According to r2SCAN, orthorhombic Ta3W2Mo3 [Pmmm, no. 47] (+2% biaxial strain in the (001) plane, other dimensions held) has an average nearest-neighbor distance of 2.806 Å, a shortest bond length from Mo to its first coordination sphere of 2.799 Å and a first-shell Mo bond distance (max.) of 2.829 Å. Experiment gives C18H10Cl2O2S2 (P-1) at ambient pressure a volume of 11.20 Å³/atom (130 K, diffraction). At the HSE06+D3 level, triclinic C18H10Cl2O2S2 [P-1, no. 2] (at 0.5 GPa) shows a volume per atom of 11.0 Å3/atom. At the PBE+U level, orthorhombic EuNiCd4 [Cmcm, no. 63] shows a largest local spin magnetic moment μ_spin of 6.750 μB. At the r2SCAN+rVV10 level, monoclinic SnGeS3 [P2_1/c, no. 14] shows a ΔH_f of -0.51 eV per atom. According to HSE06, orthorhombic MoPtAu [Cmmm, no. 65] (on the lattice of MoPdPt) has a Debye temperature from elastic wave velocities of 342.4 K. According to rVV10, C3HClS3 [P21/c] (remark: doubtful) has a m_h* (harmonic average over directions) of 2.339 mₑ. According to PBEsol, tetragonal Hf4ZrNi5 [P4/mmm, no. 123] has a volume per atom of 15.5 Å3/atom. According to r2SCAN, Sn4S6SeTe [R3m] has a ΔH_f of -0.42 eV per atom. At the PET-OMat-S (machine-learned potential) level, Zr3AlC [Pm-3m] shows a ΔH_f of -0.56 eV per atom. At the r2SCAN level, trigonal Na2SrSe2 [P-3m1, no. 164] shows a volume per atom of 27.8 Å3/atom. At the PET-OMat-S (machine-learned potential) level, Sc3Ru4Zn [R-3m] shows a K_0 of 145 GPa. At the PBEsol level, orthorhombic Ir3Co4 [Immm, no. 71] (at 9 GPa) shows an electronic DOS in a window of about ±0.2 eV centered on the Fermi energy of 1.277 states/eV per atom, an electron spin polarization in an energy window around E_F of -4.55 % and a largest local spin magnetic moment μ_spin of 0.963 μB. At the HSE06 level, trigonal ZnAsP [P3m1, no. 156] shows a computed band gap of 0.00 eV. According to LDA, CsHBr2 [I4/mcm] has a lowest q = 0 optical phonon frequency ν_opt (minus sign if imaginary) of 23.27 1/cm. At the HSE06 level, orthorhombic Cd3HgS4 [Amm2, no. 38] (+1.5% biaxial strain in the (010) plane) shows an optical absorption threshold at 10 per micron of 3.179 eV, a R at 589 nm of 18.87 %, a refractive index at 589 nm of 2.504, an imaginary refractive index (589 nm) of 0.258, a refractive index at 193 nm of 2.291 and an imaginary refractive index (193 nm) of 1.213. According to HSE06, In2B4PSb5 [P3m1] (+1.5% biaxial strain in the (0001) plane, other dimensions held) has an electronic DOS in a window of about ±0.4 eV centered on the Fermi energy of 0.268 states/eV per atom. According to mBEEF, TiSe5 [Cmcm] (-1.2% biaxial strain in the (010) plane) has a R at 589 nm of 48.67 %, a refractive index at 589 nm of 2.436, a refractive index at 193 nm of 0.998 and an imaginary refractive index (193 nm) of 1.572. At the vdW-DF3-opt2 level, trigonal Mo3S4Te2 [P3m1, no. 156] (-1% biaxial strain in the (0001) plane) shows an E_strained − E_unstrained of 3.160 meV/atom and a mean in-plane stress σ_∥ (positive = tensile) of -2.358 GPa. According to SevenNet-l3i5 (machine-learned potential), hexagonal ScV2 [P6/mmm, no. 191] has a ΔH_f of 0.30 eV per atom. Experimentally, ZnAl2O4 (spinel, Fd-3m) has a bulk modulus of 207 GPa (298 K, isothermal, second-order Birch-Murnaghan fit, high-pressure X-ray diffraction). At the MACE-MPA-0 (machine-learned potential) level, ZnAl2O4 [P-42m] (on the lattice of CdAl2O4) shows a K_0 of 72 GPa. At the r2SCAN level, RbKZnTe [F-43m] shows a volume per atom of 37.5 Å3/atom. According to PBEsol, tetragonal Ca2LuNi7P3 [I-4m2, no. 119] has an electronic DOS in a window of about ±0.4 eV centered on the Fermi energy of 0.486 states/eV per atom, a polycrystalline shear modulus in the Voigt-Reuss-Hill approximation of 57.02 GPa, a Hill-averaged Young's modulus of 150.1 GPa, a c11 of 206.8 GPa, a c12 of 84.81 GPa and a c13 of 109.8 GPa. Measurements on TiPd (Pm-3m) at ambient pressure find a volume of 16.08 Å³/atom (diffraction). According to HSE06, TiPd austenite (at 5 GPa) has a volume per atom of 15.2 Å3/atom. At the r2SCAN level, CaRh3Sn2 [P6/mmm] (on the lattice of CaRh3Ge2) (remark: doubtful) shows an electronic DOS in a window of about ±0.2 eV centered on the Fermi energy of 0.241 states/eV per atom.